Task: estimate the r2SCAN meta-GGA result for delafossite AgAlO2 (R-3m).
Answer: C33 510.4 GPa, C44 16.79 GPa and Poisson's ratio (Hill) 0.339

In the lab, AsZr (P63/mmc) shows a volume of 20.16 Å³/atom (diffraction).
Task: estimate the DFT-LDA result for rhombohedral AsZr (R3m).
Answer: mean atomic volume 19.6 A^3/atom

Task: estimate the vdW-DF-cx result for rhombohedral C$_2$MoV$_2$ (R$\bar{3}$m) (constrained to the ZrV$_2$C$_2$ lattice).
Answer: electronic DOS in a window of about ±0.2 eV centered on the Fermi energy 0.891 states/eV per atom

Q: What does HSE06 hybrid DFT give for hexagonal AsIn$_3$O$_4$ (P6$_3$)?
A: The bulk modulus K is 12 GPa.